K3W2Cl9 (P63/m): theory against experiment

Formation energy: measured: -2355 kJ/mol, or -1.743 eV/atom (formation enthalpy, 298 K, combustion and solution calorimetry) | calculated: r²SCAN -1.559 eV/atom; HSEsol -1.439 eV/atom; r2SCAN+U+rVV10 -1.604 eV/atom
Volume: measured: 25.86 Å³/atom (diffraction) | calculated: HSEsol 25.67 Å³/atom; r2SCAN+U+rVV10 25.08 Å³/atom; r²SCAN 26.16 Å³/atom